NbMo2Se4Te2 in P3m1 by r²SCAN+rVV10 → average volume per atom 23.5 Å³ per atom
monoclinic HfSnS2Se2 in Cm, #8 by rVV10 → average volume per atom 25.3 Å³ per atom
p-chloranil (C6Cl4O2), (001) biaxial strain, ε = -1.5% by r²SCAN+rVV10 → average volume per atom 16.1 Å³ per atom; vs observed: unstrained C6Cl4O2 (P21/c): volume = 17.01 Å³/atom (100 K, diffraction)
orthorhombic ordered Cd0.5Zn0.5Se0.25Te0.75 in Pmm2, #25 by HSE06 → average volume per atom 30.4 Å³ per atom
SrLuFe2O5 in P4/mmm by N12 (remark: doubtful) → average volume per atom 11.2 Å³ per atom
tetragonal W6PtRh in P4/mmm, #123, uniaxially strained by -1% along [001] by PET-OMat-S (machine-learned potential) → average volume per atom 15.7 Å³ per atom
rhombohedral Mg2ZrGeO6 in R3, #146 by MACE-MPA-0 (machine-learned potential) → average volume per atom 11.0 Å³ per atom
orthorhombic GaVO4 in Cmcm, #63, uniaxially strained by -0.75% along [100] by HSE06 → average volume per atom 11.6 Å³ per atom
α′-Ag3In in Pm-3m, #221 by PET-OMat-S (machine-learned potential) → average volume per atom 19.0 Å³ per atom; vs observed: volume = 17.79 Å³/atom (diffraction)
tetragonal Cu3AsSe4 in I-42m, #121 by r2SCAN → average volume per atom 21.4 Å³ per atom
trigonal NiS2 in P-3m1, #164 by rev-vdW-DF2 → average volume per atom 15.1 Å³ per atom; vs observed: NiS2 (Pa-3): volume = 15.32 Å³/atom (295 K, diffraction)
tetragonal MgPb3S2SeTe in I4mm, #107, uniaxially strained by +1.6% along [110] by CHGNet 0.3.0 (machine-learned potential) → average volume per atom 29.0 Å³ per atom
CaAu2GeS2Se2 in C2 by MACE-MPA-0+D3(BJ) (machine-learned potential) → average volume per atom 24.4 Å³ per atom
orthorhombic In3Al2B3P8 in P222, #16, (010) biaxial strain, ε = +1% by PET-OMAD-S+D3(BJ) (machine-learned potential) → average volume per atom 18.0 Å³ per atom
YSc2In2N5 in Imm2 by MACE-MPA-0 (machine-learned potential) → average volume per atom 12.8 Å³ per atom
monoclinic Tl2BiO5 in C2/c, #15, uniaxially strained by -1.5% along [100] by MACE-MPA-0 (machine-learned potential) → average volume per atom 15.7 Å³ per atom
monoclinic Sr2Sb2O7 in C2/m, #12 by r2SCAN → average volume per atom 18.0 Å³ per atom
triclinic Cu3AgNb4O12 in P1, #1, under 7.5 GPa pressure by r2SCAN → average volume per atom 10.9 Å³ per atom
W3CrO12 in Cm, at 15 GPa by r2SCAN → average volume per atom 12.7 Å³ per atom
C4H4N6S5 in P21/c by HSE06+D3 → average volume per atom 12.6 Å³ per atom
rhombohedral Ag2S3 in R-3m, #166 by r²SCAN+D3(BJ) → average volume per atom 17.5 Å³ per atom
tetragonal CrB, under 5 GPa pressure by PBEsol → average volume per atom 8.0 Å³ per atom; vs observed: CrB (Cmcm) at ambient pressure: volume = 8.50 Å³/atom (diffraction)
orthorhombic WRu6Si5 in Cmmm, #65 by HSE06 → average volume per atom 12.8 Å³ per atom
rhombohedral Mo2O3 in R-3c, #167, uniaxially strained by -2% along [11-20] by PBEsol → average volume per atom 10.2 Å³ per atom